4H-Ge
functional: DFT-PBEsol
lattice parameter a: 4.016 Å
lattice parameter c: 13.15 Å
mass per unit volume: 5.251 g/cc
average nearest-neighbour interatomic distance: 2.457 Å
experiment: a = 3.99, c = 13.107 Å (4-layer polytype, powder X-ray diffraction refinement); Ge (Fd-3m): density = 5.323 g/cm³ (at STP)

SnSiC2 in P3m1, -2.25% biaxial strain in the (0001) plane
functional: DFT-PBEsol
lattice parameter a: 3.240 Å
lattice parameter c: 5.522 Å
mass per unit volume: 5.650 g/cc
average nearest-neighbour interatomic distance: 1.935 Å
minimum first-shell coordination distance d_min of Sn: 2.074 Å
distance from Sn to its farthest first-shell neighbor: 2.189 Å

Cu2CoSnS4 in Fmm2, +1% uniaxial strain along [001]
functional: DFT-PBEsol
lattice parameter a: 7.510 Å
cell length b: 7.538 Å
lattice parameter c: 10.59 Å
mass per unit volume: 4.796 g/cc
average nearest-neighbour interatomic distance: 2.257 Å
minimum first-shell coordination distance d_min of Co: 2.211 Å
experiment: unstrained Cu2CoSnS4 (tetragonal, I-42m): density = 4.56 g/cm³ (calculated from lattice parameters, X-ray)

ordered In0.5Ga0.5Sb in P3m1, #156, -2% isotropic strain within the (0001) plane
functional: DFT-PBEsol
lattice parameter a: 4.365 Å
lattice parameter c: 7.427 Å
mass per unit volume: 5.800 g/cc
average nearest-neighbour interatomic distance: 2.678 Å
minimum first-shell coordination distance d_min of In: 2.750 Å
distance from In to its farthest first-shell neighbor: 2.814 Å

CaCu5-type LaNi5, at 4 GPa
functional: DFT-PBEsol
lattice parameter a: 4.879 Å
lattice parameter c: 3.894 Å
mass per unit volume: 8.943 g/cc
average nearest-neighbour interatomic distance: 2.472 Å
minimum first-shell coordination distance d_min of La: 2.817 Å
distance from La to its farthest first-shell neighbor: 3.121 Å
experiment: LaNi5 (P6/mmm) at ambient pressure: a = 5.017, c = 3.982 Å, density = 8.3 g/cm³ (298 K, as-cast)

IrCoSi2 in P21, #4, -0.5% isotropic strain within the (001) plane
functional: DFT-PBEsol
lattice parameter a: 4.539 Å
cell length b: 4.571 Å
lattice parameter c: 4.608 Å
mass per unit volume: 10.67 g/cc
average nearest-neighbour interatomic distance: 2.355 Å
minimum first-shell coordination distance d_min of Co: 2.331 Å

Cr2PI in Pmn21, #31, uniaxial [001] strain of -1%
functional: DFT-PBE
lattice parameter a: 3.789 Å
cell length b: 6.700 Å
lattice parameter c: 6.252 Å
mass per unit volume: 5.479 g/cc
average nearest-neighbour interatomic distance: 2.558 Å
minimum first-shell coordination distance d_min of Cr: 2.421 Å

SiGe in P-6m2
functional: DFT-PBE
lattice parameter a: 3.943 Å
lattice parameter c: 19.56 Å
mass per unit volume: 3.811 g/cc
average nearest-neighbour interatomic distance: 2.411 Å
minimum nearest-neighbour distance for Si: 2.383 Å

Nb4Zn3Al6Si3 in Pmm2, +2% biaxial strain in the (010) plane
functional: DFT-PBEsol
lattice parameter a: 3.777 Å
cell length b: 7.346 Å
lattice parameter c: 8.859 Å
mass per unit volume: 5.498 g/cc
average nearest-neighbour interatomic distance: 2.628 Å
minimum first-shell coordination distance d_min of Zn: 2.632 Å

TiSiC2 in P3m1, at 9 GPa
functional: DFT-PBE
lattice parameter a: 3.151 Å
lattice parameter c: 10.51 Å
mass per unit volume: 3.676 g/cc
average nearest-neighbour interatomic distance: 1.919 Å
minimum first-shell coordination distance d_min of C: 1.871 Å
distance from C to its farthest first-shell neighbor: 2.059 Å

Pt2NiGe2 in Amm2, #38, uniaxial [100] strain of -0.5%
functional: DFT-PBE
lattice parameter a: 7.464 Å
cell length b: 3.487 Å
lattice parameter c: 11.96 Å
mass per unit volume: 12.68 g/cc
average nearest-neighbour interatomic distance: 2.503 Å
minimum first-shell coordination distance d_min of Ge: 2.453 Å

Sc2TaVO8 in I-4
functional: DFT-r2SCAN
lattice parameter a: 4.935 Å
lattice parameter c: 10.53 Å
mass per unit volume: 5.824 g/cc
average nearest-neighbour interatomic distance: 1.868 Å
minimum first-shell coordination distance d_min of O: 1.729 Å
distance from O to its farthest first-shell neighbor: 2.213 Å